Calculated properties

LuPt₂Al₂ (P4/nmm) by r2SCAN => volume 17.8 Å3/atom
MnPtAu2 (P4/mmm) by PBEsol (remark: not the ground state) => volume 15.8 Å3/atom
cubic GeSe, pressure: 2 GPa by r2SCAN+rVV10 => compression modulus 73 GPa [measured: GeSe (Pnma) at ambient pressure: bulk modulus 37.9 GPa]
Sr10N4SeS3 (P1) by PBEsol => formation energy per atom -1.25 eV atom⁻¹
FePtPdNi (Pmm2), under biaxial strain of -3.6% in the (100) plane by PBEsol => magnetic moment per atom 1.16 μ_B/atom
Cr₄AgZnS₈ (F-43m) by PET-OMat-S (machine-learned potential) => longitudinal wave speed cL in a polycrystal 5.511 km s⁻¹, shear sound speed (polycrystalline) 2.800 km s⁻¹, θD from the mean sound velocity 354.0 K
Pb3SnS2Se2 (Pmm2), +0.5% uniaxial strain along [100] by r2SCAN => volume 27.8 Å3/atom
GaAl₃P₄ (Pmm2), under biaxial strain of +1.5% in the (100) plane by GW (G0W0@r2SCAN) => calculated minimum direct energy gap 2.397 eV